Computed values

* monoclinic Sn₂Ag₄Au₃ in C2/m, V_Au[0] center (next to 6 Ag, 3 Au and 3 Sn), calculated in a cell of 36 atoms: DFT-r2SCAN mean outward shift of the defect site's first shell of neighbours -0.047 Å, largest shift of a host atom 0.107 Å
* rhombohedral Sc₄Y₄As₄Bi₃Sb in R3m: r2SCAN+SOC (remark: doubtful: it includes the strain energy of another functional's geometry) energy of mixing from ScYAsSb and ScYAsBi in the R3m structure 0.603 meV/atom
* tetragonal ZnLa₂BaS₅ in I4/mcm, Cd_Zn center, substitution level 1/4: DFT-r2SCAN calculated widest gap near the Fermi level 1.780 eV, calculated gap between filled and empty levels 1.780 eV
* orthorhombic GeF₂ in P2₁2₁2₁: rVV10 calculated widest gap near the Fermi level 4.058 eV, calculated gap between filled and empty levels 4.058 eV
* cubic SnCuAg in F4̄3m, In_Ag center, substitution level 1/8: r2SCAN+rVV10 substitution energy -0.51 eV
* TiTaV2O6 in R3, neutral Ti-on-V antisite (site 2 of 2), 40-atom cell, from the pure elements: DFT-PBEsol defect formation energy -1.51 eV
* SbSeCl, Br_Cl center in a sheet, substitution level 1/12: DFT-r2SCAN (remark: doubtful) ionization energy 6.01 eV
* Ta2SnO6 in C2/c: DFT-PBEsol volume 12.9 Å³/atom; vs expt.: Ta2SnO6 (Cc): volume = 12.85 Å³/atom (diffraction)